First-principles data

formula, symmetry, system, theory, remark, result, measured
LaZr2Si, Cmcm, -, r2SCAN, -, cell volume per atom 24.9 Å³ per atom, -
VMoGe4, Cmmm, 1 + 1 superlattice, PBEsol, -, cell volume per atom 14.6 Å³ per atom, -
Zr2Ti2IrCu, P4/mmm, 1 + 1 superlattice, MACE-MPA-0 (machine-learned potential), -, shear modulus (VRH average) 47.32 GPa; E_VRH 127.7 GPa; C11 187.2 GPa; C12 105.0 GPa; C13 124.9 GPa; C33 192.3 GPa, -
AgNiIn2, P-6m2, -, HSE06, -, cell volume per atom 18.5 Å³ per atom, -
UCuP2, P4/nmm, -, r2SCAN, -, enthalpy of formation -0.81 eV per atom, -
Y6PdPtZn4, Pmmm, superlattice with a 2 + 2 repeat, r2SCAN, -, crystal density 6.866 g/cc; average nearest-neighbor distance ⟨dNN⟩ 3.032 Å; unit cell dimension a 3.544 Å; lattice constant b 10.50 Å; lattice constant c 14.25 Å; mean interatomic distance between palladium and its 8 nearest neighbouring atoms 3.040 Å, -
ZrTaV2Ge2, P4mm, -, AM05, doubtful: it includes the strain energy of another functional's geometry, enthalpy of formation -0.58 eV per atom, -
C15 NbCo2, -, -, vdW-DF-cx, -, mean density of states in a window of roughly ±0.4 eV centred on EF 1.543 states/eV per atom, -
cubic Laves phase NbCr2, -, -, r2SCAN, -, mean density of states in a window of roughly ±0.4 eV centred on EF 1.033 states/eV per atom, -
Y2ZnMg, P4/mmm, -, r2SCAN, -, mean density of states in a window of roughly ±0.4 eV centred on EF 0.841 states/eV per atom, -
LaAlTeSe, Pm, 1 + 1 superlattice, r2SCAN, -, elastic Debye temperature θD 255.8 K, -
HfIr, P4/mmm, -, PBEsol, -, enthalpy of formation -0.90 eV per atom, HfIr (phase not stated): formation enthalpy = -196.1 kJ/mol (crystal structure not reported)
potassium metaniobate, Amm2, -, HSE06, -, unit cell dimension a 3.946 Å; lattice constant b 5.714 Å; lattice constant c 5.746 Å; crystal density 4.615 g/cc; average nearest-neighbor distance ⟨dNN⟩ 2.057 Å; mean interatomic distance between potassium and its 12 nearest neighbouring atoms 2.842 Å, "a = 4.007 Å (perovskite, on the paper's own axes), density = 4.64 g/cm³ (rhombic)"
FePtNi, P-6m2, -, r2SCAN, -, net magnetic moment μ 1.38 μB/atom, -
Ni2Sn3, P-3m1, -, PET-OMat-S (machine-learned potential), -, cell volume per atom 19.5 Å³ per atom, -
SrAuPb2, Cmcm, -, PET-OMAD-S (machine-learned potential), -, cell volume per atom 29.9 Å³ per atom, -
Pd6SeS, Amm2, 1 + 1 superlattice, r2SCAN, -, enthalpy of formation -0.24 eV per atom, -
InGa2AsPSb, Pmn2_1, superlattice with a 2 + 2 repeat, PET-MAD-S 1.6 (machine-learned potential), -, elastic Debye temperature θD 281.3 K, -
rutile-type zirconium(IV) oxide, P4_2/mnm, -, PBEsol, -, cell volume per atom 12.7 Å³ per atom, "ZrO2 (P21/c): volume = 11.73 Å³/atom (298 K, diffraction)"
RhPb2, Cmce, -, WC, doubtful: it includes the strain energy of another functional's geometry, enthalpy of formation -0.03 eV per atom, -
Pd3CuAgSb, Pmma, superlattice with a 2 + 2 repeat, HSE06, -, cell volume per atom 15.9 Å³ per atom, -
ScCoBC, Pmm2, superlattice with a 3 + 3 repeat, rVV10, doubtful: it includes the strain energy of another functional's geometry, enthalpy of formation -0.30 eV per atom, -
Hf2Ga, I4/mcm, -, r2SCAN, -, cell volume per atom 19.5 Å³ per atom, volume = 19.74 Å³/atom (diffraction)
magnesium titanium trioxide, Cmcm, -, rigid-ion Morse (force field), -, highest zone-center phonon frequency of the computed cell 788.7 cm-1, -